Compound  Space group  System  experiment  Functional  Remark  Result
(110)-oriented W3GeSi5 surface  I4mm  film thickness 4.6 Å  -  DFT-PBEsol  -  surface energy 2.36 J/m²
PdNi5Se8 (palladium nickel selenide)  I-4m2  neutral V(Ni) defect (6-fold site), cell size N_atoms = 28  -  OFR2  -  density of states within about 0.4 eV of the Fermi level 0.635 states/eV per atom
Ir-Rh-Zn-Al compound IrRhZnAl  F-43m  -  -  PET-OMAD-S (machine-learned potential)  without LO-TO splitting  highest zone-center phonon 311 cm⁻¹
Y2Zn6Ge3 (yttrium zinc germanide)  P-62m  (10-10) face, film thickness 12.9 Å  -  DFT-HSE06  doubtful: it includes the strain energy of another functional's geometry  surface energy 1.15 J/m²
Ta2CoSi2  C2/m  Pt substituting for Co, 1 in 6  -  DFT-PBEsol  -  density of states within about 0.4 eV of the Fermi level 0.483 states/eV per atom
HgZn2O3  Fdd2  (010) surface, 15.3 Å film  -  BEEF-vdW  -  electron affinity 5.43 eV
Zr-Au compound ZrAu  P4/mmm  Ag(Au) defect, sublattice concentration 1/16  -  DFT-PBEsol  -  substitution energy 0.87 eV
Zn3Mo2O9  P21/m  P substituting for O (site 5 of 7), 1 in 36  -  DFT-r2SCAN  -  calculated gap between filled and empty levels 0.929 eV
(100)-oriented AgIBr2 surface  C2/m  film thickness 7.4 Å  -  DFT (LDA)  -  calculated smallest direct gap 0.547 eV
NbNiGe  Pnma  -  -  vdW-DF3-opt1  -  density of states within about 0.4 eV of the Fermi level 0.627 states/eV per atom
Ta2TiNb3Pt2  C2  -  -  SOGGA  -  formation energy -0.49 eV per atom
TiNb5C2N4  P1  -  -  DFT-r2SCAN  -  lattice constant a 3.116 Å; lattice constant b 6.245 Å; lattice constant c 6.993 Å
MgY2CoO6 (magnesium yttrium cobalt oxide)  R-3  (11-20) face, film thickness 5.4 Å  -  DFT-r2SCAN  -  largest spin moment on one atom 2.119 μB
CaAl2Si2  P63/mmc  neutral Al interstitial, 30-atom cell  -  DFT-PBEsol  -  density of states within about 0.4 eV of the Fermi level 0.236 states/eV per atom
W-Rh compound WRh3  C2/m  neutral N(i) defect, cell size N_atoms = 32  -  r2SCAN+D3(BJ)  -  density of states within about 0.4 eV of the Fermi level 0.714 states/eV per atom
TlHgCl3 (thallium mercury chloride)  Pnma  (100) face, film thickness 9.1 Å  -  HISS  doubtful: it includes the strain energy of another functional's geometry  surface energy 0.15 J/m²
cubic K2SiF6  Fm-3m  -  volume = 14.99 Å³/atom (diffraction)  DFT (LDA)  -  volume 13.2 Å³ per atom
Ga2PSb  C2/m  (010) surface, 5.5 Å film  -  HISS  -  calculated band gap 0.00 eV
Pd-Au-Bi compound Pd2AuBi4  R-3m  (10-11) face, film thickness 11.8 Å  -  DFT-r2SCAN  doubtful  density of states within about 0.2 eV of the Fermi level 0.300 states/eV per atom
BaAg2GaGe (barium silver gallium germanide)  P4/nmm  (100) face, film thickness 4.5 Å  -  DFT-r2SCAN  doubtful  density of states within about 0.2 eV of the Fermi level 0.366 states/eV per atom
KNa2SbCl6  R3  Pb(Na) defect (site 1 of 2), sublattice concentration 1/8  -  PBEsol+D3  -  net spin moment of the cell 0.999 μB; largest spin moment on one atom 0.259 μB
W2Ga2Al7  C2/m  (010) surface, 4.1 Å film  -  rMS-RPBEl  -  work function 3.87 eV
Mg-Ti-Ir-Rh compound MgTiIrRh  F-43m  -  -  DFT-PBEsol  -  density of states within about 0.4 eV of the Fermi level 0.259 states/eV per atom
SrMgAgAl2  Imm2  (010) surface, 4.5 Å film  -  DFT-HSE06  doubtful: it includes the strain energy of another functional's geometry  surface energy 0.81 J/m²
ordered Si0.75Ge0.25O2  P21212  -  -  DFT-HSE06  -  mean distance from Ge to its 4 nearest neighbours 1.723 Å
FrLiMgTe2 (francium lithium magnesium telluride)  I-4m2  (100) face, film thickness 13.9 Å  -  HISS  -  calculated smallest direct gap 2.865 eV
Rh-Sn compound RhSn4  I41/acd  (110) face, film thickness 8.9 Å  -  SG4  doubtful: it includes the strain energy of another functional's geometry  surface energy 0.87 J/m²
B3NPAs  Cm  (010) surface, 8.9 Å film  -  SG4  -  electron affinity 4.27 eV
Cd3HgZnS5  R3m  (11-20) surface, 4.1 Å film  -  SOGGA  -  ionization energy 5.84 eV
Nb-V-Fe compound Nb3V3Fe2  Fmmm  -  -  MACE-MPA-0 (machine-learned potential)  -  transverse speed of sound in a polycrystal 3.032 km/s; elastic Debye temperature 414.4 K
Sr2CuWO6  I4/m  (100) surface, 5.4 Å film  -  PBEsol+DMFT  -  largest lasting moment of a d shell in the paramagnet 0.843 μB; largest instantaneous moment of a d shell 0.940 μB
AlCo7Si8 (aluminum cobalt silicide)  P1  middle dopant pair  -  PET-OMat-S (machine-learned potential)  -  interaction energy of the pair (negative for attraction) 0.348 eV